First-principles data

Task: estimate the DFT (PBEsol) result for a (100)-oriented surface of barium hafnium tungsten nitride BaHfWN4 (P21/m) (film thickness 10.8 Å).
Answer: ionization potential 4.74 eV

Q: What does rVV10 give for a (0001)-oriented surface of gold antimonide Au2Sb (P63/mmc) (film thickness 17.1 Å)?
A: The work function is 4.92 eV.

Q: What does PBEsol+DMFT give for intermetallic MoPt3 (P4/mmm)?
A: The largest lasting moment of a d shell in the paramagnet is 0.164 μB and the largest instantaneous moment of a d shell is 1.776 μB.

Q: What does EV93 give for intermetallic FeCoNi2(11-20) (P-3m1) (film thickness 6.2 Å)?
A: The computed band gap is 0.00 eV.

Q: What does r²SCAN+D3(BJ)-ATM give for Ti6CN2(001) (P42/mnm) (film thickness 4.6 Å)?
A: The work function is 3.24 eV.

Task: estimate the r²SCAN+rVV10 result for intermetallic Pd4NiIn5(110) (P4/mmm) (film thickness 9.1 Å).
Answer: surface energy 1.15 J/m2

Task: estimate the r²SCAN+SOC result for intermetallic ZrTaRu (I4mm).
Answer: density of states within about 0.2 eV of the Fermi level 0.366 states/eV per atom and mean Fermi velocity 5.919 10⁵ m/s

Q: What does DFT-LDA give for neutral antisite molybdenum on the tellurium sublattice (Mo_{Te}) in Mo2Se3Te (R3m) (24-atom host supercell, chemical potentials taken from the elemental phases) (remark: doubtful: it includes the strain energy of another functional's geometry)?
A: The formation energy is 4.39 eV.

Q: What does DFT (r2SCAN) give for Hf2Si (dihafnium silicide) (P-62m)?
A: The density of states within about 0.4 eV of the Fermi level is 0.474 states/eV per atom, the shear modulus (Hill average) is 91.35 GPa, the Young's modulus (Hill average) is 226.6 GPa, the elastic constant C11 is 272.6 GPa, the elastic constant C12 is 82.43 GPa and the elastic constant C13 is 98.96 GPa.

Q: What does DFT (r2SCAN) give for a platinum-for-ruthenium substitution (Pt_{Ru}) (site 4 of 4) in intermetallic Ru7Ni3 (P-6m2) (dopant: Pt, 14.3%)?
A: The density of states within about 0.4 eV of the Fermi level is 1.033 states/eV per atom, the spin polarisation near the Fermi level is -30.23 %, the net spin moment of the cell is 2.01 μB and the largest spin moment on one atom is 0.814 μB.

Task: estimate the HSE06+D3(BJ) result for a 2D sheet of SnTiS3Se (Cm) (1-layer slab) (remark: doubtful).
Answer: ionization potential 6.66 eV

Q: What does DFT (PBEsol) give for In substituting for Pd (site 2 of 4) in PtPd9Au2 (P4/mmm) (1 in 18)?
A: The density of states within about 0.4 eV of the Fermi level is 1.283 states/eV per atom.

Task: estimate the optB88-vdW result for the (001) surface of K2MgH4 (I4/mmm) (13.4 Å film).
Answer: surface energy 0.27 J/m2

Task: estimate the DFT (r2SCAN) result for intermetallic LaHg2(11-20) (P6/mmm) (film thickness 5.0 Å).
Answer: density of states within about 0.2 eV of the Fermi level 1.251 states/eV per atom

Q: What does hybrid DFT (HSE06) give for a film, in (100) orientation, of indium gallium nitride InGaN2 (film thickness ca. 8 Å, Miller–Bravais indices {11-20} in the hexagonal parent, Y substitution at the outermost In positions)?
A: The computed band gap is 2.05 eV.

Q: What does DFT (PBEsol) give for intermetallic Nb5Ir4Rh(101) (P4/mmm) (film thickness 11.2 Å)?
A: The computed band gap is 0.00 eV.

Task: estimate the PET-OMat-S (machine-learned potential) result for a molybdenum-for-platinum substitution (Mo_{Pt}) in L10 PtCo (P4/mmm) (site fraction 1/16).
Answer: substitution energy 0.30 eV

Task: estimate the PET-OMat-S+D3(BJ) (machine-learned potential) result for LiSeAsS(010) (Cm) (film thickness 5.3 Å).
Answer: surface energy 0.37 J/m2

Q: What does PET-OMAD-S (machine-learned potential) give for a zirconium-for-tantalum substitution (Zr_{Ta}) in intermetallic TaVAl6 (P4/mmm) (site fraction 1/4)?
A: The substitution energy is -0.55 eV.

Task: estimate the DFT (r2SCAN) result for the (10-10) surface of ScV2B6 (P6/mmm) (13.6 Å film).
Answer: density of states within about 0.2 eV of the Fermi level 0.273 states/eV per atom

Task: estimate the DFT (PBEsol) result for Ta2IrAl3 (P63/mmc).
Answer: density of states within about 0.4 eV of the Fermi level 0.518 states/eV per atom

Q: What does DFT (PBEsol) give for MgCaTeSO8 (P3m1) (remark: doubtful: the cell and its end members may not have kept one structure)?
A: The energy of mixing from CaMgS2O8 and CaMgTe2O8 in the P-3m1 structure is 52.84 meV/atom.

Q: What does DFT (r2SCAN) give for Rh substituting for Ti in alpha-Ti (P63/mmc) (1 in 36)?
A: The density of states within about 0.4 eV of the Fermi level is 1.176 states/eV per atom.

Task: estimate the DFT-LDA result for a cadmium-for-lithium substitution (Cd_{Li}) (3-fold site) in TiLi2TeO6 (R3) (site fraction 1/8).
Answer: computed widest gap near the Fermi level 2.247 eV and computed gap between filled and empty levels 0.000 eV
When undoped TiLi2TeO6 (Pnn2) is measured, the band gap is 3.67 eV.